DFT results

- ordered SnS1.5Te0.5 in Pm, monoclinic: r²SCAN+D3(BJ) mean atomic volume 25.7 A^3/atom
- C49 TiSi2 in Cmcm, -2% biaxial strain in the (100) plane: OFR2 mean atomic volume 13.7 A^3/atom; vs lab value: unstrained TiSi2 (Fddd): volume = 14.14 Å³/atom (diffraction)
- scandium niobate in Cmc21, orthorhombic: AM05 mean atomic volume 12.7 A^3/atom
- YPd2Cd in P63/mmc, hexagonal, under 9 GPa: vdW-DF3-opt1 mean atomic volume 18.3 A^3/atom
- Mg2ScSn in P4/mmm, tetragonal, biaxial ε∥ = +1.2%, (001) plane: SG4 mean atomic volume 21.7 A^3/atom
- BeCdO2 in I-42d, tetragonal, +1% [100] uniaxial strain: MACE-MPA-0 (machine-learned potential) mean atomic volume 10.8 A^3/atom
- AgCuFe2O4 in P-6m2: r²SCAN (remark: doubtful: it relaxed to a cell whose proportions differ from the given one's by over 8%) mean atomic volume 11.9 A^3/atom
- Bi2N in R-3m, rhombohedral: rVV10 mean atomic volume 22.8 A^3/atom
- SnHfO3 in P21/m: TPSS mean atomic volume 14.5 A^3/atom
- Ti4Ru3Al in P4/mmm: r²SCAN mean atomic volume 14.8 A^3/atom
- ordered NbAs0.5P0.5 in Cm, monoclinic: PET-MAD-S 1.6 (machine-learned potential) mean atomic volume 16.8 A^3/atom
- LuZrTaO6 in P42nm, tetragonal: SevenNet-l3i5 (machine-learned potential) mean atomic volume 13.0 A^3/atom
- cuprite (copper(I) oxide), under 2 GPa: vdW-DF-cx mean atomic volume 12.7 A^3/atom; vs lab value: Cu2O (Pn-3m) at ambient pressure: volume = 12.96 Å³/atom (diffraction)
- MoRu2Cu in P4/mmm, tetragonal: r²SCAN+SOC mean atomic volume 13.7 A^3/atom
- ordered AgNa0.5Li0.5ZnSe2 in C222, orthorhombic: GGA-PBEsol mean atomic volume 28.8 A^3/atom
- Pb4CdSe2Te3 in R3m, rhombohedral: PET-OMat-S (machine-learned potential) mean atomic volume 31.9 A^3/atom
- ordered Cd0.25Mg0.75Se0.25Te0.75 in R3m, rhombohedral, under 2 GPa: r²SCAN mean atomic volume 30.9 A^3/atom
- CaPb2Cl6 in C2/m, monoclinic: r²SCAN+rVV10 mean atomic volume 29.0 A^3/atom
- GaAl2P3 in Immm, orthorhombic: HSE mean atomic volume 16.2 A^3/atom
- ordered Cd0.75Zn0.25Se in Amm2, orthorhombic: Stillinger-Weber (force field) mean atomic volume 26.4 A^3/atom
- Ba4Au4BiSb3 in P-43m: SevenNet-0 (machine-learned potential) mean atomic volume 33.8 A^3/atom
- ordered Ti0.5Hf0.5B in Amm2, orthorhombic: OFR2 mean atomic volume 11.7 A^3/atom
- aluminium sulfide in R-3c, rhombohedral, under 4 GPa: r²SCAN+rVV10 mean atomic volume 16.5 A^3/atom
- FrYSe2 in R-3m: HSE mean atomic volume 33.3 A^3/atom
- SrCu5 in F-43m: r²SCAN+SOC mean atomic volume 15.3 A^3/atom; vs lab value: SrCu5 (P6/mmm): volume = 16.21 Å³/atom (diffraction)
- CsRbSn2O3 in R-3m, rhombohedral, under 1.5 GPa: LDA mean atomic volume 22.3 A^3/atom
- ordered KZnAs0.5Sb0.5 in P-6m2, hexagonal: LDA mean atomic volume 26.7 A^3/atom
- AgCu2PS4 in Pmn21, +0.8% biaxial strain in the (001) plane: PBEsol+D3 mean atomic volume 17.6 A^3/atom
- ordered Sc0.75In0.25N in P4/mmm, tetragonal, +1% [001] uniaxial strain: GGA-PBEsol mean atomic volume 11.6 A^3/atom
- AlAsSiS in P3m1, trigonal: HSE06+D3 mean atomic volume 22.8 A^3/atom
- CdHg2S3 in Cmc21: r²SCAN+D4 mean atomic volume 25.5 A^3/atom
- Mg4Cu2In in R-3m: r²SCAN mean atomic volume 18.6 A^3/atom